Crystal	Symmetry	Case	measured	Functional	Lowest direct E_g^QP (G0W0 from r2SCAN) [eV]	E_g,dir − E_g (G0W0 on r2SCAN) [eV]
KSnH3	R3m, no. 160	start: r²SCAN	-	G0W0 from r2SCAN	4.90	0.40
KZnVO4	Cc	-	-	G0W0 from r2SCAN	6.12	0.07
LuAc2AlO6	Fm-3m, no. 225	start: r²SCAN	-	G0W0 from r2SCAN	5.42	0.02
LiZn2BO4	I-42m, no. 121	-	-	G0W0 from r2SCAN	5.84	0.15
Ag2GaBSe4	Pc	-	-	G0W0 from r2SCAN	2.14	0.00
Cs2NaSbS4	I-42m, no. 121	-	-	G0W0 from r2SCAN	4.35	0.00
CsLiWO4	F-43m	-	-	G0W0 from r2SCAN	7.17	0.00
CsNaSe	P4/nmm, no. 129	start: r²SCAN	-	G0W0 from r2SCAN	4.16	0.13
wakefieldite (yttrium orthovanadate)	-	start: r²SCAN	band gap 3.8 eV (zircon, single crystal, optical absorption and reflectance)	G0W0 from r2SCAN	5.16	0.00
RbAlTiO4	P21, no. 4	-	-	G0W0 from r2SCAN	7.02	0.00
K2InNbS4	I-42m	start: r²SCAN	-	G0W0 from r2SCAN	2.88	0.22
La2Cd3Sn3O12	P-1, no. 2	start: r²SCAN	-	G0W0 from r2SCAN	3.01	0.00
GaTeCl	Pnnm, no. 58	start: r²SCAN	-	G0W0 from r2SCAN	3.63	0.09
sodium thiocyanate (NaSCN)	R3m, no. 160	-	-	G0W0 from r2SCAN	7.06	0.22
MgInBr3	R3m	-	-	G0W0 from r2SCAN	5.47	0.40
SrLa2ON2	P3m1, no. 156	-	-	G0W0 from r2SCAN	2.36	0.00
Na2Sr2O3	R-3m, no. 166	start: r²SCAN	-	G0W0 from r2SCAN	5.41	0.00
CsPb2Ta3O10	P4/mmm	start: r²SCAN	-	G0W0 from r2SCAN	4.42	0.87
NaSn2F5	Ccce	start: r²SCAN	-	G0W0 from r2SCAN	5.82	0.04
CdInGaSe4	I-4, no. 82	-	-	G0W0 from r2SCAN	2.10	0.00
Ca2PF	Pmmn, no. 59	-	-	G0W0 from r2SCAN	2.55	0.00
lanthanum aluminate (LaAlO3)	I4/mcm, no. 140	-	LaAlO3 (perovskite, R-3c): band gap 5.6 eV	G0W0 from r2SCAN	5.49	0.02
Sr2LuNbO6	P21/c, no. 14	-	-	G0W0 from r2SCAN	5.40	0.09
Bi2GeTe4	R-3m, no. 166	start: r²SCAN	band gap 0.18 eV	G0W0 from r2SCAN	1.03	0.07
NaSrAsTe3	P1	-	-	G0W0 from r2SCAN	2.41	0.22
InGa3Se6	P1	-	-	G0W0 from r2SCAN	2.24	0.00
magnesium tetraphosphide (MgP4)	P21/c, no. 14	-	-	G0W0 from r2SCAN	1.46	0.13
Bi2S3	R-3m	start: r²SCAN	Bi2S3 (Pnma): smallest direct gap 1.7 eV (electrodeposited film)	G0W0 from r2SCAN	1.33	0.00
hexagonal La2O2S	P-3m1	-	-	G0W0 from r2SCAN	5.40	0.72
ThTiO4	I41/a, no. 88	start: r²SCAN	-	G0W0 from r2SCAN	6.02	0.14
Sn(NH3)2Br2	Imm2, no. 44	start: r²SCAN	-	G0W0 from r2SCAN	3.87	0.00
CdGeN2	Pna21	-	-	G0W0 from r2SCAN	2.32	0.04